Computed values

Experimentally, bulk Li2O (Fm-3m) has a band gap of 8.0 eV. When the (0 0 1) face of anticotunnite Li<sub>2</sub>O (5.8 Å thick film) is calculated with EV93, the theoretical energy band gap is 1.95 eV.

We ran OFR2 on Hf replacing La (next to 8 Ag and 6 La) in La<sub>5</sub>Ag<sub>3</sub> in P4/mmm (sublattice concentration 1/20) and found that its density of states within about 0.4 eV of the Fermi energy is 1.223 states/eV per atom.

We ran PBEsol on the (010) surface of GaAlAsSb in Pmc21 (14.4 Å film) and found that its ionisation energy is 4.65 eV.

We ran PBEsol on a neutral Ge vacancy defect (site 2 of 8) in Sn<sub>3</sub>Ge<sub>4</sub> in Cm (42 atoms per supercell) and found that its density of states within about 0.4 eV of the Fermi energy is 0.219 states/eV per atom.

We ran HSE06 on a neutral Zr-on-Ge antisite defect in ZrTiGeSi<sub>3</sub> in C222<sub>1</sub> (36 atoms per supercell) and found that its density of states within about 0.4 eV of the Fermi energy is 0.322 states/eV per atom.

When the (11-20) surface of FrCrSe2 in R-3m (3.9 Å film) is calculated with r2SCAN, the average nearest-neighbor distance ⟨d<sub>NN</sub>⟩ is 2.766 Å, the slab thickness between the outermost nuclei is 3.242 Å and the separation of the closest pair of atoms is 2.437 Å.

When Ba2Pd6AuB in R-3m is calculated with HSE06, the density of states within about 0.4 eV of the Fermi energy is 0.196 states/eV per atom.

When a neutral Co-on-Br antisite defect in H<sub>4</sub>CoO<sub>2</sub>Br<sub>2</sub> in C2/m (27 atoms per supercell) is calculated with r2SCAN, the total spin magnetic moment of the cell is 11 Bohr magnetons and the maximum local spin moment is 2.634 Bohr magnetons.

We ran HISS on the (1 0 0) face of LaFeSi<sub>3</sub> in I4mm (8.3 Å thick film) (remark: doubtful: the cells may be in different spin or electronic states, so their differences needn't come from the stated change) and found that its E<sub>vac</sub> − E<sub>F</sub> is 3.82 eV.

We ran PBEsol on TiMnRhGe in F-43m and found that its lowest Γ-point phonon frequency excluding acoustic modes (imaginary reported as negative) is 216.8 cm⁻¹.

We ran GAM on the (1 0 0) face of Au<sub>6</sub>AgIn<sub>2</sub> in P4<sub>2</sub>/mnm (17.8 Å thick film) and found that its E<sub>vac</sub> − E<sub>F</sub> is 4.32 eV.

We ran PBEsol on InCuSnS<sub>3</sub> in Ama2 and found that its strong-absorption onset (α = 10 μm⁻¹) is 1.379 eV, its optical reflectivity at a wavelength of 589 nm is 43.25 %, its index of refraction n for 589 nm light is 4.170, its extinction coefficient k at 589 nm is 1.631, its index of refraction n for 193 nm light is 1.622 and its extinction coefficient k at 193 nm is 2.234.

When a neutral Sr vacancy defect (12-fold site) in Sr<sub>3</sub>Mg<sub>2</sub>Au<sub>4</sub>Ga<sub>2</sub> in P-3m1 (33 atoms per supercell) is calculated with r2SCAN, the density of states within about 0.4 eV of the Fermi energy is 0.485 states/eV per atom.

When RbCl2 in I4/mmm is calculated with LDA (remark: doubtful: it includes the strain energy of another functional's geometry), the formation energy per atom is -1.48 eV/atom.

We ran r2SCAN on the (1 0 0) face of ordered Cs<sub>0.2</sub>Rb<sub>0.8</sub>F in C2/m (5.8 Å thick film) and found that its ionisation energy is 5.17 eV.

When CoPd<sub>3</sub>Zr<sub>2</sub>Si<sub>4</sub> in C222 is calculated with AM05, the density of states within about 0.4 eV of the Fermi energy is 0.550 states/eV per atom, the spin polarization near the Fermi level is -0.13 % and the maximum local spin moment is 0.702 Bohr magnetons.